Calculated properties

Task: estimate the HSE06 result for K4PtP2S8 (space group P-1).
Answer: volume 28 Å3/atom

Task: estimate the LDA result for CoFeSi$_2$Sn$_2$ (space group C2).
Answer: volume 15 Å3/atom

Task: estimate the LDA result for SSe$_2$Zn$_3$ (space group P3m1).
Answer: volume 21 Å3/atom

Task: estimate the PET-OMAD-S (machine-learned potential) result for rutile (O$_2$Ti).
Answer: volume 10 Å3/atom
Experiment gives O2Ti (P42/mnm) a volume of 10.41 Å³/atom (diffraction).

Q: What does GFN1-xTB (tight binding) give for ordered Ga$_{0.5}$Al$_{0.5}$As (space group Pmm2)?
A: The volume is 23 Å3/atom.

Q: What does N12 give for AsFeTe (space group P2$_1$/c) (uniaxial [010] strain of -2%)?
A: The volume is 17 Å3/atom.

Q: What does HSE06 give for AgSF6 (space group Fm-3m)?
A: The volume is 18 Å3/atom.

Task: estimate the PET-MAD-S 1.6+D3(BJ) (machine-learned potential) result for AsClSe (space group P3m1).
Answer: volume 24 Å3/atom

Task: estimate the vdW-DF2 result for HgSc2SeTe3 (space group No. 1).
Answer: volume 39 Å3/atom

Task: estimate the PET-OMat-S (machine-learned potential) result for Al$_3$PdTi$_2$ (space group R$\bar{3}$m).
Answer: volume 16 Å3/atom

Task: estimate the PET-MAD-S 1.6 (machine-learned potential) result for MgScAu2 (space group Fm-3m).
Answer: volume 19 Å3/atom

Task: estimate the vdW-DF3-opt2 result for CaCuPt$_3$Sr (space group R3m).
Answer: volume 19 Å3/atom